Computed values

* YSc5AlN7 (R3m), -2% uniaxial strain along [1-100]: MACE-MPA-0 (machine-learned potential) (remark: without LO-TO splitting) highest-frequency Γ mode without LO–TO splitting 660 cm-1
* CdHg2ZnTeS3 (Amm2): PET-MAD-S 1.6 (machine-learned potential) (remark: without LO-TO splitting) highest-frequency Γ mode without LO–TO splitting 284 cm-1
* ordered Si0.5Ge0.5 (P3m1), +1.5% biaxial strain in the (0001) plane: DFT-PBEsol (remark: without LO-TO splitting) highest-frequency Γ mode without LO–TO splitting 404 cm-1 [experiment: Si0.5Ge0.5 (diamond-type random alloy, Fd-3m): highest zone-centre phonon = 490 cm⁻¹ (film, 300 K, Raman scattering)]
* thallous sulfide (Tl2S) (P-3m1), on the lattice of Tl2Se: PET-OMat-S (machine-learned potential) (remark: without LO-TO splitting) highest-frequency Γ mode without LO–TO splitting 164 cm-1
* LiCdGaTe3 (Cm): DFT-r2SCAN (remark: without LO-TO splitting) highest-frequency Γ mode without LO–TO splitting 348 cm-1
* ordered Ge0.125Si0.875 (Cmm2): DFT-r2SCAN (remark: without LO-TO splitting) highest-frequency Γ mode without LO–TO splitting 530 cm-1
* CdSc2S4 (P-42m): N12 (remark: without LO-TO splitting) highest-frequency Γ mode without LO–TO splitting 348 cm-1
* open-framework silicon (Si24) (Cmcm), +0.8% uniaxial strain along [010]: SevenNet-l3i5 (machine-learned potential) (remark: without LO-TO splitting) highest-frequency Γ mode without LO–TO splitting 436 cm-1 [experiment: unstrained Si (diamond cubic, Fd-3m): highest zone-centre phonon = 520 cm⁻¹ (single crystal, micro-Raman)]
* Ta3Cu (P4/mmm): DFT-r2SCAN (remark: without LO-TO splitting) highest-frequency Γ mode without LO–TO splitting 181 cm-1
* hafnium lead carbide (Hf2PbC) (P6_3/mmc): DFT-r2SCAN (remark: without LO-TO splitting) highest-frequency Γ mode without LO–TO splitting 584 cm-1
* ordered Hg0.5Zn0.5S (Pna2_1), -1% biaxial strain in the (001) plane: DFT-PBEsol (remark: without LO-TO splitting) highest-frequency Γ mode without LO–TO splitting 329 cm-1
* NaLiBe2Sb2 (P-3m1), +3.6% uniaxial strain along [11-20]: PET-OMAD-S (machine-learned potential) (remark: without LO-TO splitting) highest-frequency Γ mode without LO–TO splitting 459 cm-1
* YGa2AlN4 (Pmm2): DFT-r2SCAN (remark: without LO-TO splitting) highest-frequency Γ mode without LO–TO splitting 751 cm-1
* InAgSSe (R-3m), on the lattice of YAgSSe: DFT-r2SCAN (remark: without LO-TO splitting) highest-frequency Γ mode without LO–TO splitting 238 cm-1
* Rb2ZnF6 (Fm-3m), on the lattice of Rb2HgF6: vdW-DF-cx (remark: without LO-TO splitting) highest-frequency Γ mode without LO–TO splitting 430 cm-1
* Hg3ZnSe4 (I-42m): SevenNet-0 (machine-learned potential) (remark: without LO-TO splitting) highest-frequency Γ mode without LO–TO splitting 174 cm-1
* TeO3 (R-3c), -3% biaxial strain in the (0001) plane: DFT-r2SCAN (remark: without LO-TO splitting) highest-frequency Γ mode without LO–TO splitting 866 cm-1
* Al8PAs6Sb (R3m): DFT-r2SCAN (remark: without LO-TO splitting) highest-frequency Γ mode without LO–TO splitting 444 cm-1
* nickel trifluoride (NiF3) (Pm-3m), on the lattice of TiF3: SevenNet-l3i5 (machine-learned potential) (remark: without LO-TO splitting) highest-frequency Γ mode without LO–TO splitting 281 cm-1
* ordered Ba0.25Sr0.75O (Pm-3m), +2% biaxial strain in the (001) plane, other dimensions held: rigid-ion Morse (force field) (remark: without LO-TO splitting) highest-frequency Γ mode without LO–TO splitting 439 cm-1
* CsLiSe (P4/nmm): DFT-PBEsol (remark: without LO-TO splitting) highest-frequency Γ mode without LO–TO splitting 347 cm-1
* AgCu5 (P4/mmm), +1.5% uniaxial strain along [110]: DFT-PBEsol (remark: without LO-TO splitting) highest-frequency Γ mode without LO–TO splitting 251 cm-1
* alpha-zinc diphosphide (P4_32_12), -0.75% uniaxial strain along [001]: DFT-r2SCAN (remark: without LO-TO splitting) highest-frequency Γ mode without LO–TO splitting 483 cm-1
* SrAlO3 (Pm-3m): DFT-r2SCAN (remark: without LO-TO splitting) highest-frequency Γ mode without LO–TO splitting 629 cm-1
* AlB4N5 (I-4m2), -1% uniaxial strain along [110]: DFT-PBEsol (remark: without LO-TO splitting) highest-frequency Γ mode without LO–TO splitting 1195 cm-1
* SrPtP (P6_3/mmc): PET-OMAD-S (machine-learned potential) (remark: without LO-TO splitting) highest-frequency Γ mode without LO–TO splitting 337 cm-1
* Al2Se5 (C2/m): rVV10 (remark: without LO-TO splitting) highest-frequency Γ mode without LO–TO splitting 426 cm-1
* Ba3Ti2O6 (I4/mmm): MACE-MPA-0 (machine-learned potential) (remark: without LO-TO splitting) highest-frequency Γ mode without LO–TO splitting 481 cm-1
* Cu2Ga2Se3S (C2): DFT-HSE06 (remark: without LO-TO splitting) highest-frequency Γ mode without LO–TO splitting 335 cm-1
* skippenite (Bi2Se2Te) (R-3m), +1.5% biaxial strain in the (0001) plane: PET-OMat-S+D3(BJ) (machine-learned potential) (remark: without LO-TO splitting) highest-frequency Γ mode without LO–TO splitting 156 cm-1 [experiment: unstrained Bi2Se2Te (rhombohedral tetradymite-type, R-3m): highest zone-centre phonon = 159 cm⁻¹ (300 K, polarised micro-Raman)]
* Lu6Al2O (Fm-3m): DFT-PBEsol (remark: without LO-TO splitting) highest-frequency Γ mode without LO–TO splitting 377 cm-1
* ordered BaS0.25Se0.75 (R-3m): SevenNet-l3i5 (machine-learned potential) (remark: without LO-TO splitting) highest-frequency Γ mode without LO–TO splitting 173 cm-1